Computed values

| Formula | Symmetry | Theory | Calculated electronic band gap [eV] | observed |
|---|---|---|---|---|
| Bi2OS2 | P2_1/c, no. 14 | DFT-HSE06 | 2.30 | Bi2OS2 (tetragonal layered, CeOBiS2 type, P4/nmm): band gap = 0.99 eV (powder, diffuse reflectance) |
| Kr | P6_3/mmc, no. 194 | TASK | 11.44 | Kr (Fm-3m): band gap = 11.6 eV (exciton series limit in absorption and reflection) |